| compound | symmetry | case | method | result | experimental value |
|---|---|---|---|---|---|
| Fe4Ni5Zn | #47 | - | r2SCAN+DMFT at 600 K with a fixed double counting, paramagnetic, from the conductivity under 0.5 eV | DMFT plasma frequency from the optical conductivity below 0.5 eV 4.84 eV | - |
| Ti4GaC2 | Cmcm | (130) surface | r²SCAN | work function Φ 4.06 eV | - |
| RbNbO3 | #99 | - | r²SCAN | volume 16.2 Å³/atom | RbNbO3 (P-1): volume 17.24 Å³/atom (diffraction) |
| Tl2In17 | R-3m | - | Meep, on r2SCAN | wire grid polarizer contrast ratio at 248 nm 12.2 dB; wire-grid polarizer transmittance at 248 nm 45 % | - |